First-principles data

1. Pb2ZrSnO6 [No. 38]: MACE-MPA-0+D3(BJ) (machine-learned potential) average volume per atom 14 Å³/atom
2. trilithium phosphide (Li3P) [No. 191]: PBE total (electronic + ionic) dielectric constant 8
3. alpha-gallium sesquioxide: PBE0@PBE calculated electronic band gap 4.7 eV [observed: band gap 5.1 eV (α, corundum)]
4. baddeleyite-type NbNO, +1.5% (001) biaxial strain: PBEsol cell length a 5.027 Å, unit-cell parameter b 5.091 Å, c-axis length 5.123 Å, mass per unit volume 6.338 g/cm^3, average nearest-neighbour interatomic distance 2.025 Å, shortest Nb–X distance (X in the first shell) 2.011 Å [observed: NbNO (P21/c): a = 4.97, b = 5.033, c = 5.193 Å (298 K, X-ray diffraction, on the paper's own axes)]
5. In2GaN2Sb [P3m1]: SevenNet-l3i5 (machine-learned potential) (remark: without LO-TO splitting) highest phonon wavenumber at q = 0 (without LO–TO splitting) 471 cm-1
6. dimercury diiodide (HgI) [No. 216]: LDA calculated electronic band gap 0.0 eV [observed: HgI (I4/mmm): band gap 2.37 eV (at 300 K, by optical absorption, on a single crystal)]
7. AgIn [Pm-3m]: PBEsol+SOC DOS within ~0.2 eV of E_F 0.402 states/eV per atom, avg. Fermi velocity v_F 11.66 10⁵ m/s
8. TiSi2O6 [No. 21], C222-type order, 33% pairs of dissimilar atoms: r2SCAN calculated electronic band gap 4.4 eV